## orpiment (As2S3) (P21/c), on the r2SCAN+rVV10 structure
DD-RSH-CAM with spin-orbit coupling results
calculated band gap: 3.02 eV
experimental value: band gap = 2.7 eV (monoclinic alpha (orpiment), optical absorption)

## α-iron(III) oxide (No. 167)
DFT-PBE results
remark: in its own antiferromagnetic order
net moment: 0.00 μB/atom
experimental value: saturation moment per atom = 0.002 μB (α (hematite), in a saturating field, along perpendicular to [111], weak ferromagnetic moment of canted antiferromagnet)

## Ti2Ag (I4/mmm)
DFT-HSE06 results
energy of formation: -0.02 eV/atom
experimental value: formation enthalpy = -6.901 kJ/mol, or -0.02384 eV/atom (powder, direct synthesis calorimetry)

## thallium titanyl phosphate (TlTiO(PO4)) (No. 33)
r2SCAN0 results
static permittivity: 22.2

## YAg2 (No. 139)
BLYP results
energy of formation: -0.40 eV/atom
experimental value: formation enthalpy = -79.8 kJ/mol (high-temperature direct synthesis calorimetry)

## HfAu (P4/nmm)
vdW-DF2 results
volume: 21.2 Å³/atom

## rutile zinc fluoride (No. 136)
PET-MAD (a learned potential that was trained on r2SCAN), at its own relaxed structure and not DFT's results
energy of formation: -2.61 eV/atom
experimental value: formation enthalpy = -764.4 kJ/mol, or -2.641 eV/atom (298 K, fluorine bomb calorimetry)

## LiCrGe2O6 pyroxene
r2SCAN+D4 results
volume: 10.7 Å³/atom
experimental value: volume = 10.79 Å³/atom (295 K, diffraction)

## Re2P (No. 62)
r2SCAN0 results
bulk modulus: 353 GPa
experimental value: bulk modulus = 304 GPa (powder)

## spinel CdFe2O4 (Fd-3m), on the r2SCAN+U structure
r2SCAN0 results
calculated band gap: 4.82 eV
experimental value: band gap = 2.3 eV (n-type)

## cassiterite (tin dioxide)
B3LYP results
lattice constant a: 4.801 Å
lattice constant c: 3.215 Å
experimental value: a = 4.74 Å

## wurtz-stannite Cu2MgSiS4
revPBE results
lattice constant a: 7.658 Å
lattice constant b: 6.522 Å
lattice constant c: 6.262 Å
experimental value: a = 7.563, b = 6.448, c = 6.179 Å (single crystal, single-crystal X-ray diffraction, on the paper's own axes)

## rock salt manganese(II) sulfide
r2SCANh results
spin moment of Mn: 4.40 μB
experimental value: ordered moment = 5 μB (α, for Mn, 4.2 K)

## chalcopyrite zinc tin arsenide
DFT-r2SCAN results
isotropic shear modulus: 35.6 GPa
isotropic Young's modulus: 89.8 GPa
isotropic Poisson's ratio: 0.260
elastic constant C11: 93.3 GPa
elastic constant C12: 46.7 GPa
elastic constant C13: 46.3 GPa
experimental value: Young's modulus = 97.7 GPa

## inverse spinel nickel ferrite (No. 74)
PBE+U results
remark: the highest of several in any direction
LO phonon at Γ: 652 cm⁻¹

## diiron arsenide (Fe2As) (No. 129)
r2SCAN+D4 results
remark: in its own antiferromagnetic order
net moment: 0.00 μB/atom

## rock salt lithium chloride (No. 225)
HSE06+D3 results
lattice constant a: 4.996 Å
experimental value: a = 5.13 Å (rock-salt (B1), 298 K)

## demicheleite-(Br) (bismuth sulfobromide)
DFT-r2SCAN results
calculated least direct gap: 2.37 eV
experimental value: BiSBr (Pnma): smallest direct gap = 2.03 eV (film, photothermal deflection spectroscopy)

## 1T-zirconium disulfide
HSE06+D3 results
highest phonon at Γ with LO-TO splitting: 370 cm⁻¹

## antifluorite potassium telluride
HSEsol results
calculated band gap: 2.93 eV

## HfAu3 (No. 59)
SCAN results
lattice constant a: 4.781 Å
lattice constant b: 6.006 Å
lattice constant c: 4.867 Å

## ceria (cerium dioxide) (No. 225)
revTPSS results
volume: 13.4 Å³/atom
experimental value: volume = 13.18 Å³/atom (298 K, diffraction)

## ferruccite (sodium fluoroborate)
vdW-DF2 results
volume: 12.2 Å³/atom
experimental value: volume = 12.11 Å³/atom (diffraction)

## B2 thallium(I) chloride, on the r2SCAN+rVV10 structure
r2SCANh results
calculated band gap: 2.92 eV
experimental value: band gap = 3.22 eV (indirect)

## MnP-type PdGe (Pnma)
HSE06+D3 results
energy of formation: -0.59 eV/atom

## γ-Ni31Si12
AM05 results
energy of formation: -0.58 eV/atom
experimental value: formation enthalpy = -1850 kJ/mol

## BaZnOS (Cmcm)
B3LYP results
calculated band gap: 3.80 eV
experimental value: band gap = 3.9 eV (powder, diffuse reflectance)

## BiMnO3 (C2/c)
rev-vdW-DF2 results
spin moment of Mn: 3.40 μB
experimental value: BiMnO3 (monoclinic perovskite, C2): ordered moment = 3.2 μB (for Mn, 20 K, neutron powder diffraction)

## Li2ZnSnSe4 (No. 7)
r2SCAN+rVV10 results
cohesive energy: 3.33 eV per atom

## zinc blende cadmium telluride (No. 216)
BEEF-vdW results
volume: 37.2 Å³/atom
experimental value: volume = 34.01 Å³/atom (diffraction)

## monoclinic magnesium tungstate
LAK results
energy of formation: -2.73 eV/atom
experimental value: formation enthalpy = -345.2 kcal/mol (298 K)

## PdCrO2 (R-3m)
MS2 results
bulk modulus: 192 GPa